Computed values

| Compound | Symmetry | Case | observed | Functional | Result |
|---|---|---|---|---|---|
| Zn₃AgTi₁₂ | P4/mmm | lithium on the zinc site (site 1 of 2), on 1 of 6 sublattice sites | - | HSE06 | ΔE_sub 1.84 eV |
| Y₆AsSb₅ | C2/m | (010)-oriented surface, 12.8-Å-thick slab | - | HSE06 | electronic density of states near the Fermi level (within about 0.2 eV) 0.163 states/eV per atom |
| Cd3SSeTe | P63mc | (10-10) surface, 7.5 Å film | - | PBEsol | E_vac − E_CBM 4.26 eV |
| Hf | Im-3m | - | Hf (P63/mmc): band gap 0 eV (a metal, no gap) | HSE06 | theoretical energy band gap 0.00 eV |
| Rb2TiF5 | P4/mmm | Sn substituting for Ti, 1 in 4 | - | r²SCAN | a-axis lattice constant 6.324 Å; unit-cell parameter c 4.116 Å; ⟨dNN⟩ (dopant site, 6-fold coordination) 2.321 Å; relative change in volume per atom 5.953 % |
| HfGe3O8 | P2/m | Ag substituting for Ge (site 2 of 2), 1 in 12 | - | PBEsol | ΔE_sub 6.54 eV |
| Ga₆NP₂As₃ | Pm | - | - | HSE06 | theoretical E_LUMO − E_HOMO 0.143 eV |
| Co₂VSi₃ | R3m | (112̄0)-oriented surface, 7.5-Å-thick slab | - | HSE06 | theoretical energy band gap 0.00 eV |
| Au₂CaSi₂ | I4/mmm | neutral gold vacancy defect, supercell of 25 atoms | - | SOGGA | electronic density of states near the Fermi level (within about 0.4 eV) 0.321 states/eV per atom |
| aluminum antimonide (AlSb) | P4₂/mnm | (100)-oriented surface, 7.5-Å-thick slab | AlSb (zincblende, F-43m): electron affinity 3.6 eV (300 K) | optPBE-vdW | E_vac − E_CBM 4.70 eV |
| Th₂S₂SeH₂ | - | bismuth on the selenium site in a sheet, on 1 of 4 sublattice sites | - | r2SCAN+D4 | ΔE_sub 4.07 eV |
| YSr₂SbO₆ | R3̄ | (112̄0)-oriented surface, 11.7-Å-thick slab | - | PBEsol | surface energy σ 1.20 J m-2 |